With r2SCAN, we obtain for HfVCSi (space group R3m) a density of electronic states g(E) within roughly 0.2 eV on either side of the Fermi level of 0.492 states/eV per atom, a ⟨v_F⟩ of 3.678 10⁵ m/s, a spin polarization P close to the Fermi level of 8.47 % and a largest atomic spin magnetic moment of 0.681 μ_B.
Calculations on TiLa2ZnO6 (space group No. 148) with HSE06 yield a calculated band gap E_g of 4.73 eV. In the lab, TiLa2ZnO6 (P21/c) shows a band gap of 3.9 eV (powder, diffuse reflectance).
With r2SCAN+rVV10, we obtain for Mn4TaSc (space group No. 187) (+2.4% equibiaxial strain in (0001)) a density of electronic states g(E) within roughly 0.4 eV on either side of the Fermi level of 1.228 states/eV per atom.
Calculations on TlKI2 (space group No. 164) with PBEsol yield an elastic constant C13 of 12.04 GPa, an elastic constant C33 of 23.49 GPa, an elastic constant C44 of 10.97 GPa, a ν_VRH of 0.329, a longitudinal sound velocity v_l (polycrystalline) of 2.132 km/s and a polycrystalline shear wave velocity of 1.075 km/s.
Calculations on Ni2Ge (space group No. 194) (pressure: 6 GPa) with CHGNet 0.3.0 (machine-learned potential) yield an average volume per atom of 11.4 Å³ per atom.
Calculations on WBiI (space group P-6m2) with rev-vdW-DF2 yield a density of states at the Fermi level of 0.975 states/eV per atom.
Calculations on Mg2GeSiN4 (space group No. 7) (under uniaxial strain of +1.5% in the [010] direction, other dimensions fixed) with PBE yield an average nearest-neighbour interatomic distance of 1.860 Å, a shortest bond length from Mg to its first coordination sphere of 2.080 Å and a longest Mg bond length in the first coordination shell of 2.139 Å.
Calculations on Hg2BiBr (space group P3m1) with PBE yield a density of electronic states g(E) within roughly 0.2 eV on either side of the Fermi level of 0.409 states/eV per atom and a ⟨v_F⟩ of 6.063 10⁵ m/s.